As measured, Ba2In2O5 (Ima2) has a volume of 16.97 Å³/atom (diffraction). Within r2SCAN, brownmillerite Ba2In2O5 is found to have a volume of 17.1 Å³ per atom.

MgNi3Si2O8 [P-3m1] was studied in PBE+U, where its volume equals 10.6 Å³ per atom.